Calculated properties

* Ba2FeInO6 in #225: r2SCAN+U magnetisation μ0M 0.29 T, DOS spin polarization at EF -58 %
* ThFeAsN in #129: r2SCAN mh* (ab plane) 0.45 m₀, hole effective mass along the c axis 14 m₀
* CaLaPt4 in #216: r2SCAN interband imaginary permittivity ε″ at 3 eV 16, interband imaginary permittivity ε″ at 5 eV 8.3
* LiCuCO3 in Ibca: r2SCAN absolute value of eQV_zz/h at the copper nucleus 40.1 MHz, highest nuclear quadrupole resonance frequency of copper 20.1 MHz, Vzz at the C nucleus 2.62 ×10²¹ V/m², asymmetry parameter of the electric field gradient at C 0.02
* TiMnGa2 in #123: r2SCAN perceptual lightness L* 75, redness (a*) 1, CIE b* 2, CIELAB chroma C* 3
* Y5Ni6 in #65: r2SCAN volume 19.3 A^3/atom
* niobium(III) nitride (NbN) in #109: r2SCAN Pugh ratio (K/G) 1.35, speed of sound (longitudinal) 8.97 km/s, shear wave velocity 5.47 km/s, vm 6.05 km/s, Debye characteristic temperature 813 K, lower limit of lattice thermal conductivity 2.3 W/(m·K) [expt.: NbN (hexagonal epsilon-NbN, P63/mmc): longitudinal speed of sound = 8.77 km/s (ceramic, 300 K, ultrasonic interferometry), transverse speed of sound = 4.91 km/s (ceramic, 300 K, ultrasonic interferometry); NbN (phase not stated): Debye temperature = 309 K]
* BaSr2Pd2 in Cmc21: r2SCAN+rVV10 elastic constant C11 42.5 GPa, elastic constant C12 18.2 GPa, elastic constant C13 23.5 GPa, elastic constant C22 43.8 GPa, elastic constant C23 12.8 GPa, elastic constant C33 43.1 GPa
* Sc2Mg2Cu3 in #166: r2SCAN mean Sc Bader volume 12.2 Å^3, mean Mg Bader volume 8.1 Å^3, mean Cu Bader volume 27.8 Å^3
* C8H6ClF3N2O4 in #2: HSE06 calculated minimum direct band gap 4.25 eV, calculated electronic band gap Eg with SOC included 4.25 eV
* SrZnPuO5 in C2/c: r2SCAN electron band mass 7.00 m₀
* Ta5Nb in #65: r2SCAN elastic constant C44 62.0 GPa, elastic constant C55 63.9 GPa, elastic constant C66 58.1 GPa
* CsB9H14 in P-1: r2SCAN with spin–orbit coupling VB spin splitting 0.00 meV, coefficient α of the SOC-induced valence-band spin splitting 0.00 eV Å, CB spin splitting 0.00 meV, CB spin-splitting coefficient α 0.00 eV Å
* TaNb2In in P4/mmm: r2SCAN shortest Ta–Nb distance 2.84 Å, shortest Nb–In distance 2.97 Å
* Ag5AtF4 in #12: r2SCAN solar absorptance at zero transmittance 79 %, visible transmittance T_vis at a film thickness of 10 nm 75 %, spectral width of the hyperbolic regime 0.00 eV, mean imaginary part of the interband dielectric function from 800 to 2500 nm 1.4
* BaMo(BO3)2 in #2: r2SCAN+U separation of the two highest valence bands in the VBM spin channel 0.04 eV